Simulation summary

HISS gives a (001)-oriented surface of GaLa2N3 [C2/c] (5.9 Å film) a computed smallest direct gap of 2.788 eV.
r²SCAN+rVV10 predicts that the (11-20) surface of PbAl2ZrO6 [P-3m1] (6.9 Å film) has a computed smallest direct gap of 1.719 eV.
r²SCAN+rVV10 gives a (010)-oriented surface of HgSTe3Zn3 [Amm2] (21.2 Å film) a computed smallest direct gap of 0.512 eV.
DFT (PBEsol) predicts that the (010) surface of RbSr2TaO5 [Immm] (9.4 Å film) has a computed smallest direct gap of 1.554 eV.
DFT-LDA gives CaLaCuTe3 [P21/m] a computed smallest direct gap of 0.319 eV.
HISS gives a (010)-oriented surface of dicopper tin trisulfide (Cu2SnS3) [Fdd2] (11.4 Å film) a computed smallest direct gap of 1.352 eV.
GW (G₀W₀@r²SCAN) gives an ultrathin sheet of Ge2SeTe [Pmc21] (1 layer) a computed smallest direct gap of 1.593 eV.
HSE06 hybrid DFT predicts that a (100)-oriented surface of AuBr3K [C2/m] (10.8 Å film) has a computed smallest direct gap of 1.315 eV.
r²SCAN+rVV10 gives the (11-20) surface of BaPdO3 [P63mc] (5.7 Å film) a computed smallest direct gap of 1.905 eV.
HSEsol gives an ultrathin sheet of Mo4SSe7 [R3m] (1 layer) a computed smallest direct gap of 2.020 eV.
HSE06 hybrid DFT gives a (001)-oriented surface of α-BaCu2Se2 (5.3 Å film) a computed smallest direct gap of 1.405 eV. As measured, bulk BaCu2Se2 (Pnma) has a band gap of 1.63 eV (diffuse reflectance).
HISS gives a (110)-oriented surface of silver aluminate (AgAlO2) [I-42d] (5.2 Å film) a computed smallest direct gap of 3.759 eV.